SevenNet-0 (machine-learned potential) gives monoclinic Li4HgGeO4 in C2/m (at 12 GPa) a volume of 10 Å³ per atom.

MS2 predicts that cubic HfO2 (at 12 GPa) has a volume of 10 Å³ per atom. When HfO2 (Fm-3m) at ambient pressure is measured, the volume is 11.15 Å³/atom (diffraction).

DFT (PBE) gives monoclinic W2CO in Cc (at 4 GPa) a volume of 11 Å³ per atom.

PET-OMAD-S (machine-learned potential) predicts that trigonal YScInN3 in P3m1 (-2% uniaxial strain along [0001]) has a volume of 12 Å³ per atom.

DFT-LDA predicts that hexagonal WSeO6 in P6/mmm has a volume of 14 Å³ per atom.

optB88-vdW gives gray antimony (Sb) a volume of 33 Å³ per atom. Experiment gives it a volume of 29.96 Å³/atom (4 K, diffraction).

DFT-LDA gives monoclinic ordered Sn0.5Ge0.4Si0.1 in Cm (+2% uniaxial strain along [010]) a volume of 27 Å³ per atom.

SevenNet-l3i5 (machine-learned potential) predicts that Co3NiSi4 in R3 has a volume of 11 Å³ per atom.

DFT-LDA predicts that InGa2Sb3 in P3m1 has a volume of 30 Å³ per atom.

DFT (PBEsol) gives TbYNi4 in F-43m (+1% biaxial strain in the (001) plane) a volume of 15 Å³ per atom.

DFT (PBE) predicts that orthorhombic Co3Pd in Imm2 (no spin) has a volume of 12 Å³ per atom.

DFT (r2SCAN) gives InAg3O2 in Cmme a volume of 19 Å³ per atom.